First-principles data

## MnFeNi6 (space group P4/mmm), +1.2% biaxial strain parallel to (110)
PW91 results
total magnetic moment per atom: 1.24 μB per atom

## Ga3AlN4 (space group Pm), -1% biaxial strain in the (001) plane
PBE+D3 results
computed energy gap: 2.41 eV
experiment: Ga3AlN4 (alloy, P63mc): band gap 3.95 eV (film, 106 nm, 300 K, spectroscopic ellipsometry)